{"formula": "CuAlO2", "sg": "P3m1, No. 156", "xc": "DFT-PBEsol", "mean Fermi velocity [10⁵ m/s]": 1.127}
{"formula": "Ni3In4", "sg": "I4/mmm, No. 139", "xc": "DFT-PBEsol", "density of states within about 0.2 eV of the Fermi level [states/eV per atom]": 0.512}
{"formula": "FePtNi2", "sg": "R-3m, No. 166", "case": "+1% uniaxial strain along [0001]", "xc": "SevenNet-l3i5 (machine-learned potential)", "energy relative to the unstrained cell [meV/atom]": 1.053, "uniaxial stress, positive in tension [GPa]": 2.649}
{"formula": "MgSn4S3Se2", "sg": "Cm", "xc": "DFT-PBE", "energy of formation [eV per atom]": -0.58}
{"formula": "La2NiTiO6", "sg": "Fm-3m, No. 225", "xc": "vdW-DF-C09", "net moment [μB per atom]": 0.20}
{"formula": "Ga3Al2Sb3Bi2", "sg": "R3m", "case": "+1% biaxial strain in the (0001) plane", "xc": "DFT-PBEsol", "calculated band gap [eV]": 0.00}
{"formula": "wurtzite MgTe", "sg": "P6_3mc, No. 186", "case": "-3% biaxial strain in the (0001) plane", "experiment": "unstrained MgTe (P63mc): volume 33.00 Å³/atom (diffraction)", "xc": "DFT (LDA)", "volume [Å³ per atom]": 31.9}
{"formula": "antiperovskite Ca3SnO", "sg": "Pm-3m, No. 221", "case": "-1.5% biaxial strain in the (001) plane", "xc": "DFT-PBEsol", "lowest optical phonon at the zone centre (negative if imaginary) [cm⁻¹]": 118.5}
{"formula": "Ga5AlP6", "sg": "C222, No. 21", "case": "+2.4% biaxial strain in the (001) plane, other dimensions held", "xc": "GFN1-xTB (tight binding)", "energy relative to the unstrained cell [meV/atom]": 11.79, "mean in-plane stress, positive in tension [GPa]": 3.341}
{"formula": "SrAl2ZrO6", "sg": "P4/mmm, No. 123", "xc": "DFT-PBE", "remark": "doubtful: it includes the strain energy of another functional's geometry", "energy of formation [eV per atom]": -3.00}
{"formula": "NiPS3", "sg": "C2/m, No. 12", "case": "+1% biaxial strain in the (001) plane, other dimensions held", "xc": "PBE+D3(BJ)", "mean distance to the nearest neighbour [Å]": 2.120, "shortest distance from Ni to its first shell of neighbours [Å]": 2.418, "longest distance from Ni to its first shell of neighbours [Å]": 2.423}
{"formula": "SrB6", "sg": "Pm-3m, No. 221", "xc": "PET-OMAD-S (machine-learned potential)", "lowest optical phonon at the zone centre (negative if imaginary) [cm⁻¹]": 209.8}
{"formula": "WMoTe4", "case": "sheet", "xc": "Stillinger-Weber (force field)", "remark": "without LO-TO splitting", "top optical phonon [cm⁻¹]": 315}
{"formula": "Ge3Si7", "sg": "R3m", "case": "+1% biaxial strain in the (0001) plane", "xc": "Tersoff (force field)", "volume [Å³ per atom]": 21.1}
{"formula": "CoPt2NiSi4", "sg": "Pm, No. 6", "case": "-1% uniaxial strain along [001]", "xc": "DFT-PBEsol", "longest distance from Co to its first shell of neighbours [Å]": 2.407, "mean transverse strain [%]": 0.335}
{"formula": "zinc-blende HgS", "case": "on the lattice of CdS", "experiment": "unstrained HgS (cubic, F-43m): C11 81.3 GPa; unstrained HgS (β, F-43m): C12 62.2 GPa (300 K), C44 26.4 GPa (300 K)", "xc": "PET-OMat-S (machine-learned potential)", "shear modulus (Hill average) [GPa]": 17.59, "Young's modulus (Hill average) [GPa]": 47.93, "elastic constant C11 [GPa]": 70.64, "elastic constant C12 [GPa]": 51.82, "elastic constant C44 [GPa]": 26.71, "Poisson's ratio (Hill average)": 0.362}
{"formula": "ZrFeH2", "sg": "Cmmm, No. 65", "xc": "DFT-PBE", "density of states within about 0.2 eV of the Fermi level [states/eV per atom]": 0.605, "spin polarisation near the Fermi level [%]": -14.43, "largest spin moment on one atom [μB]": 0.635}
{"formula": "Si-XII", "experiment": "Si (Fd-3m): shear modulus 66.6 GPa (isotropic aggregate from single-crystal data); Si (diamond, Fd-3m): Young's modulus 160 GPa", "xc": "DFT-PBEsol", "shear modulus (Hill average) [GPa]": 60.59, "Young's modulus (Hill average) [GPa]": 147.1, "elastic constant C11 [GPa]": 178.1, "elastic constant C12 [GPa]": 48.30, "elastic constant C13 [GPa]": 44.41, "elastic constant C33 [GPa]": 144.0}
{"formula": "GaAl4As5", "sg": "Cm", "xc": "GFN1-xTB (tight binding)", "bulk modulus [GPa]": 65}
{"formula": "Rb2KScF6", "sg": "I4/m, No. 87", "experiment": "volume 18.27 Å³/atom (240 K, diffraction)", "xc": "DFT-PBEsol", "volume [Å³ per atom]": 18.0}
{"formula": "Ti5C2N3", "sg": "R-3m", "case": "-1% biaxial strain in the (0001) plane", "xc": "DFT-PBEsol", "volume [Å³ per atom]": 9.4}
{"formula": "Y2TaNbO8", "sg": "C2, No. 5", "case": "+3% uniaxial strain along [010], other dimensions held", "xc": "DFT-PBE", "energy relative to the unstrained cell [meV/atom]": 6.127, "uniaxial stress, positive in tension [GPa]": 5.366}
{"formula": "InB3N4", "sg": "P-6m2, No. 187", "xc": "PBE+D3(BJ)", "density of states within about 0.2 eV of the Fermi level [states/eV per atom]": 0.084}
{"formula": "AlIn", "sg": "R-3m, No. 166", "xc": "DFT-PBE", "remark": "doubtful", "energy relative to the P4/mmm structure [meV/atom]": 17.01}